Simulation summary

Crystal  Symmetry  Case  Functional  Remark  Result  expt.
GeSi3Sn4  P3m1  -  LDA  -  calculated band-gap energy 0.00 eV  -
Au3Y4Zn  P4/mmm  under biaxial strain of -2% in the (001) plane  SCAN+rVV10  -  calculated band-gap energy 0.00 eV  -
C6FeMnN6Rb2  Fm-3m  -  r²SCAN  -  volume per atom 17.9 Å³ per atom  -
Ge6Pt6Ti  P6/mmm  -  PBEsol  -  net spin moment 0.06 μ_B/atom  -
tetragonal CuO2Sr  -  under biaxial strain of -1.2% in the (100) plane  PBEsol  -  D(E) averaged from about 0.2 eV below to about 0.2 eV above E_F 0.177 states/eV per atom; mean Fermi velocity ⟨v_F⟩ 6.761 10⁵ m/s; total energy per atom referenced to zero strain 2.605 meV atom⁻¹; ⟨σ_∥⟩ (tension positive) -2.740 GPa  -
Ge2Pb5Sn3  Imm2  -  r²SCAN  -  D(E) averaged from about 0.2 eV below to about 0.2 eV above E_F 0.191 states/eV per atom  -
C18H4F4N4S4  P-1  -  HSE06+D3  -  volume per atom 12.6 Å³ per atom  volume 12.15 Å³/atom (93 K, diffraction)
CdNb8  I4/mmm  -  vdW-DF-C09  -  D(E) averaged from about 0.2 eV below to about 0.2 eV above E_F 1.030 states/eV per atom  -
Hf3Se9TeW2  P3m1  -  r2SCAN+rVV10  -  D(E) averaged from about 0.4 eV below to about 0.4 eV above E_F 0.266 states/eV per atom  -
As4CdGa2Sn  I-42m  -  r²SCAN  -  volume per atom 25.5 Å³ per atom  -
MgSe2Zn  P-6m2  -  PET-MAD-S 1.6+D3(BJ) (machine-learned potential)  without LO-TO splitting  maximum zone-center phonon frequency (no LO-TO splitting) 322 1/cm  -
Co5Ir2Ni3  P3m1  constrained to the Ru3Ir2Co5 lattice  r²SCAN  -  D(E) averaged from about 0.2 eV below to about 0.2 eV above E_F 0.929 states/eV per atom; spin polarisation in the vicinity of the Fermi level -64.84 %; maximum local spin moment 2.107 μB  -
In4TeS3  C2/m  Cm order with 0% unlike pairs  r²SCAN  -  heat of formation -0.59 eV/atom  -
GeNiTi  P-62m  -  revTPSS  -  calculated band-gap energy 0.00 eV  -
3C-silicon carbide  F-43m  -  GLLB-SC  -  directionally averaged hole effective mass (harmonic mean) 0.508 mₑ  hole mass 0.45 m_e (3C)
HfMo4O16Zr  C2  under biaxial strain of -1% in the (001) plane  HSE06  -  calculated minimum direct band gap 4.415 eV; median optical excitation energy 8.341 eV  -